Simulation summary

Calculations on NbMnRu2 (P4/mmm) with optB86b-vdW (remark: doubtful: it includes the strain energy of another functional's geometry) yield a heat of formation of -0.11 eV atom⁻¹.

Calculations on Mg4HgZnTe6 (P3m1) with HSE (remark: without LO-TO splitting) yield an ω_max(Γ) of 280 cm⁻¹.

Calculations on HfVAl2 (I4/mmm) with WC yield a density of states within about 0.2 eV of the Fermi energy of 0.602 states/eV per atom and a ⟨v_F⟩ of 3.931 10⁵ m/s.

Calculations on NiAs-type MgTe with GGA-PBEsol yield a calculated E_gap of 0.82 eV. When MgTe (zincblende, F-43m) is measured, the band gap is 3.4 eV (direct, low temperature).

With r²SCAN, we obtain for BaBe2As2 (I4/mmm) a calculated E_gap of 0.41 eV.

With HISS+SOC, we obtain for NaAg4Cl5 (I4/mmm) a calculated direct band gap of 4.642 eV, a hole effective mass (harmonic mean over directions) of 0.776 mₑ, a Hill shear modulus of 11.02 GPa, a polycrystalline Young's modulus (Hill) of 30.35 GPa, an elastic modulus C11 of 54.82 GPa and an elastic modulus C12 of 36.31 GPa.

Calculations on LaMgPtGe2 (I-4m2) with GGA-PBEsol yield a lowest Γ-point phonon frequency excluding acoustic modes (imaginary reported as negative) of 71.89 cm⁻¹, a ρ_ph(300 K) in the ab plane of 17.85 μΩ-cm, a phonon-induced electrical resistivity in the c direction at room temperature of 25.84 μΩ-cm, an electron-phonon interaction constant lambda of 0.248 and an electronic mean free path at room temperature of 12.61 nm.

With HISS, we obtain for CaLa2InN (P4/mmm) a calculated E_gap of 0.00 eV.

With GGA-PBEsol, we obtain for Pt2CdCu (P4mm) an elastic modulus C13 of 161.4 GPa, an elastic modulus C33 of 208.7 GPa, an elastic modulus C44 of 80.37 GPa, a Drude plasma energy ħω_p averaged over directions of 6.470 eV, an in-plane Drude plasma frequency of 6.844 eV and an intraband plasma energy for polarisation parallel to the c axis of 5.647 eV.

Calculations on Y2Ni2Te (P-6m2) with r²SCAN yield a heat of formation of -0.87 eV atom⁻¹.

With HSE06+BSE, we obtain for titanite-type CaSi2O5 a refractive index at λ = 589 nm from the Bethe–Salpeter equation of 1.823.

Calculations on Zn3InO4 (I-42m) with DFT-LDA yield a heat of formation of -1.51 eV atom⁻¹.

Calculations on AgAlSnS4 (I-4) (biaxially strained by +1.6% in the (001) plane) with r²SCAN yield an a-axis lattice constant of 5.880 angstrom, a unit-cell edge length c of 9.895 angstrom, a calculated density of 3.707 g/cc, an average nearest-neighbor distance of 2.328 angstrom, a shortest Sn nearest-neighbour distance of 2.418 angstrom and a d_max from Sn to its first coordination shell of 2.418 angstrom.

Calculations on BaSr3O4 (Pm-3m) (+2% biaxial strain in (001), no Poisson relaxation) with r²SCAN yield a lowest Γ-point phonon frequency excluding acoustic modes (imaginary reported as negative) of 71.80 cm⁻¹.

Calculations on Nb3Se2Te4 (P3m1) with r2SCAN+rVV10 yield a calculated density of 6.650 g/cc, an average nearest-neighbor distance of 2.736 angstrom, an a-axis lattice constant of 3.601 angstrom, a unit-cell edge length c of 21.06 angstrom and an average nearest-neighbor distance at the 6-coordinate Nb site of 2.737 angstrom.

With GGA-PBEsol, we obtain for GaAlB2As4 (Amm2) a mean atomic volume of 17.9 Å³ per atom.

Calculations on Ge5SnS5Te (P3m1) (-3.6% biaxial strain in the (0001) plane) with r2SCAN+rVV10 (remark: doubtful: it relaxed to a cell whose proportions differ from the given one's by over 8%) yield a strain energy of 3.532 meV/atom and a ⟨σ_∥⟩ (tension positive) of -1.241 GPa.

Calculations on Bi2O2Se (I4/mmm) (P = 2.5 GPa) with DD-r2SCANH yield a calculated E_gap of 1.30 eV.

Calculations on Cu2GeSe3 (P31m) with SOGGA yield a heat of formation of -0.13 eV atom⁻¹. In the lab, Cu2GeSe3 (Cc) shows a formation enthalpy of -173.9 kJ/mol (powder, 298 K, EMF with a solid Cu+ electrolyte).

With r2SCAN+rVV10, we obtain for NiRe2O8 (P-3m1) (biaxially strained by +3% in the (0001) plane) a largest single-site spin moment (m_max) of 1.724 μ_B, a strain energy of 7.698 meV/atom and a ⟨σ_∥⟩ (tension positive) of 2.682 GPa.

Calculations on Sc2Pd2Zn (Immm) (lattice fixed to that of Sc2Ni2Zn) with HSE yield a density of states within about 0.2 eV of the Fermi energy of 0.458 states/eV per atom.

Calculations on LiGaSSe (I212121) (biaxially strained by -2% in the (010) plane) with r²SCAN yield a lowest Γ-point phonon frequency excluding acoustic modes (imaginary reported as negative) of 90.59 cm⁻¹.

With r2SCAN+rVV10, we obtain for Pt4Se3S (I-42m) (remark: doubtful: it includes the strain energy of another functional's geometry) a heat of formation of -0.38 eV atom⁻¹.

With MS-B86bl, we obtain for LaTi2CoPd (I4mm) a heat of formation of -0.36 eV atom⁻¹.